{"compound": "Ba2CrMnO6", "space_group": "P-3m1", "method": "GGA-PBE", "length of lattice vector a [Å]": 5.797, "lattice constant c [Å]": 4.766, "mass density [g cm⁻³]": 5.719, "mean nearest-neighbour distance [Å]": 2.119, "min. Ba–1NN distance [Å]": 2.903, "longest center-to-vertex distance in the Ba coordination polyhedron [Å]": 3.034}
{"compound": "HfPdSi", "space_group": "Pnma", "method": "GGA-PBE", "length of lattice vector a [Å]": 6.601, "unit-cell parameter b [Å]": 3.894, "lattice constant c [Å]": 7.610, "mass density [g cm⁻³]": 10.63, "mean nearest-neighbour distance [Å]": 2.578, "min. Pd–1NN distance [Å]": 2.495, "expt.": "a = 6.57, b = 3.874, c = 7.565 Å (diffraction, on the paper's own axes)"}
{"compound": "Na3Li2F5", "space_group": "R-3m", "system": "+3% uniaxial strain along [0001]", "method": "GGA-PBEsol", "length of lattice vector a [Å]": 3.073, "lattice constant c [Å]": 39.52, "mass density [g cm⁻³]": 2.742, "mean nearest-neighbour distance [Å]": 2.179, "min. Li–1NN distance [Å]": 2.114, "longest center-to-vertex distance in the Li coordination polyhedron [Å]": 2.114}
{"compound": "La2Ni3Si2", "space_group": "P21/c", "method": "GGA-PBE", "length of lattice vector a [Å]": 6.840, "unit-cell parameter b [Å]": 6.261, "lattice constant c [Å]": 12.17, "conventional unit-cell parameter β [deg]": 91.40, "expt.": "a = 6.879, b = 6.217, c = 12.214 Å (own structure type, monoclinic, single crystal, 300 K, P21/c setting, single-crystal XRD, on the paper's own axes)"}
{"compound": "HfZrSn2Se8", "space_group": "C2", "system": "-2% biaxial strain parallel to (010)", "method": "GGA-PBEsol", "length of lattice vector a [Å]": 7.991, "unit-cell parameter b [Å]": 11.11, "lattice constant c [Å]": 7.994, "mass density [g cm⁻³]": 5.330, "mean nearest-neighbour distance [Å]": 2.529, "min. Sn–1NN distance [Å]": 2.552}
{"compound": "HfSn3O8", "space_group": "P-4m2", "system": "under 4 GPa", "method": "GGA-PBE", "length of lattice vector a [Å]": 3.576, "lattice constant c [Å]": 10.75, "mass density [g cm⁻³]": 8.002, "mean nearest-neighbour distance [Å]": 2.045, "min. O–1NN distance [Å]": 2.034, "longest center-to-vertex distance in the O coordination polyhedron [Å]": 2.052}
{"compound": "TiGeO4", "space_group": "F-43m", "system": "under 6 GPa", "method": "r²SCAN", "length of lattice vector a [Å]": 8.026, "mass density [g cm⁻³]": 2.371, "min. Ti–1NN distance [Å]": 1.769, "longest center-to-vertex distance in the Ti coordination polyhedron [Å]": 1.769, "volume change [%]": -4.938}
{"compound": "Ga2AlSb3", "space_group": "Imm2", "system": "under 6 GPa", "method": "GGA-PBE", "length of lattice vector a [Å]": 4.267, "unit-cell parameter b [Å]": 12.76, "lattice constant c [Å]": 5.992, "mass density [g cm⁻³]": 5.414, "mean nearest-neighbour distance [Å]": 2.600, "min. Ga–1NN distance [Å]": 2.598}
{"compound": "ZrMo2O8", "space_group": "P-3m1", "method": "PBE+D3(BJ)", "length of lattice vector a [Å]": 5.924, "lattice constant c [Å]": 5.830, "mass density [g cm⁻³]": 3.853, "mean nearest-neighbour distance [Å]": 1.792, "expt.": "ZrMo2O8 (monoclinic, C2/c): density = 4.771 g/cm³ (powder, X-ray density, X-ray diffraction)"}
{"compound": "MgZnO2", "space_group": "P3m1", "method": "GGA-PBEsol", "length of lattice vector a [Å]": 3.264, "lattice constant c [Å]": 10.29, "mass density [g cm⁻³]": 4.258, "mean nearest-neighbour distance [Å]": 1.973}
{"compound": "triclinic NiV2O6", "system": "uniaxial strain ∥ [001]: -1%", "method": "GGA-PBEsol", "length of lattice vector a [Å]": 4.755, "unit-cell parameter b [Å]": 7.074, "lattice constant c [Å]": 8.600, "mass density [g cm⁻³]": 4.535, "mean nearest-neighbour distance [Å]": 1.727, "min. V–1NN distance [Å]": 1.627, "expt.": "NiV2O6 (P-1): a = 4.789, b = 7.162, c = 8.816 Å (powder, X-ray diffraction, on the paper's own axes)"}
{"compound": "ordered Hf0.5Ti0.5Si2", "space_group": "F222", "system": "under 5 GPa", "method": "GGA-PBE", "length of lattice vector a [Å]": 4.886, "unit-cell parameter b [Å]": 8.351, "lattice constant c [Å]": 8.709, "mass density [g cm⁻³]": 6.330, "mean nearest-neighbour distance [Å]": 2.576, "min. Ti–1NN distance [Å]": 2.606}